First-principles data

BiSb3P4S4 (P1); DFT-LDA; ΔEf -0.1 eV atom⁻¹
C24H18NPS (P-1, No. 2); HSE06+D3(BJ); theoretical band gap Eg 3.7 eV
FeB (P-6m2), +1.5% uniaxial strain along [1-100], other dimensions held; PBEsol+DMFT; highest long-lived on-site d-electron moment in the paramagnetic (PM) phase 0.167 μB; maximum instantaneous local moment of a d shell 1.646 μB; m*/m_band 1.400
double perovskite barium magnesium tungstate (Fm-3m, No. 225); r2SCAN meta-GGA; compression modulus 137 GPa [lab value: bulk modulus = 137 GPa (powder, high-pressure equation of state)]
C4H8N3O4P (P1, No. 1); B3PW91; theoretical band gap Eg 5.0 eV
IrPt2AgAl4 (Pmmm, No. 47); DFT-LDA (remark: doubtful: it includes the strain energy of another functional's geometry); ΔEf -0.7 eV atom⁻¹
Ti3SiC4 (P-6m2, No. 187), using the Ge3SiC4 cell parameters; PBEsol+DMFT; highest long-lived on-site d-electron moment in the paramagnetic (PM) phase 0.053 μB; maximum instantaneous local moment of a d shell 1.523 μB
BaCaAl2O5 (Cm, No. 8); r2SCAN meta-GGA; reflectance R at λ = 589 nm 9.867 %; n at 589 nm 1.916; extinction coefficient at 589 nm 0.000; n at 193 nm 2.257; extinction coefficient at 193 nm 0.217